At the DFT (PBEsol) level, Mn4FePt3 (Pmmm) shows a V/N of 13.6 A^3/atom.

At the DFT (r2SCAN) level, Co3AuN (Pm-3m) shows a V/N of 11.2 A^3/atom.

At the N12-SX level, K4TlInCl6 (C2/m) shows a V/N of 32.3 A^3/atom.

At the vdW-DF2 level, Ba3Sr3SnGeO2 (R-3m) shows a V/N of 31.5 A^3/atom.

At the DFT (PBEsol) level, ZrTi2Nb6 (C2/m) shows a V/N of 17.7 A^3/atom.

At the MACE-MPA-0 (machine-learned potential) level, Nb2MoW5 (Immm) shows a V/N of 16.4 A^3/atom.

At the hybrid DFT (HSE06) level, Zr4Fe2As3 (Amm2) (remark: doubtful) shows a V/N of 17.6 A^3/atom.

According to DFT (PBEsol), CePtSi (I41md) has a V/N of 20.2 A^3/atom.

At the DFT (r2SCAN) level, Hf4Ta4Mn3Ru5 (P-43m) shows a V/N of 15.7 A^3/atom.

According to hybrid DFT (HSE06), Rh2Pt4In7Sn (Pm) has a V/N of 20.8 A^3/atom.

At the MACE-MPA-0 (machine-learned potential) level, Ca3SO5 (Imm2) shows a V/N of 15.0 A^3/atom.

According to DFT (PBEsol), ScMnRuSi2 (I-4m2) has a V/N of 14.9 A^3/atom.

According to DFT (r2SCAN), pyrite-type PdAs2 has a V/N of 18.2 A^3/atom. In experiments on it, the volume is 17.87 Å³/atom (diffraction).

According to DFT (r2SCAN), AgInSnSe4 (Imma) has a V/N of 26.2 A^3/atom.

At the DFT (r2SCAN) level, Y2ScAlO6 (P21/c) shows a V/N of 11.2 A^3/atom.

At the hybrid DFT (HSE06) level, LaAlPb2 (P-3m1) shows a V/N of 30.1 A^3/atom.

At the DFT (PBEsol) level, Sc4AsS3 (I4/mmm) shows a V/N of 17.8 A^3/atom.

According to DFT (r2SCAN), KNa3Ag2SbBi (Pm) has a V/N of 29.0 A^3/atom.

According to optB88-vdW, michenerite (PdBiTe) has a V/N of 26.6 A^3/atom.

According to DFT (r2SCAN), Hf4GaAlN2 (Amm2) has a V/N of 15.4 A^3/atom.

At the hybrid DFT (HSE06) level, MgBeSi2AsP3 (P1) shows a V/N of 19.2 A^3/atom.

According to DFT (PBEsol), Al6N2P3As (Cm) has a V/N of 16.7 A^3/atom.

According to PET-OMat-S (machine-learned potential), La2InGa (P4/mmm) has a V/N of 29.0 A^3/atom.

According to PET-OMat-S (machine-learned potential), SrCa2Ga9 (R-3m) has a V/N of 21.6 A^3/atom.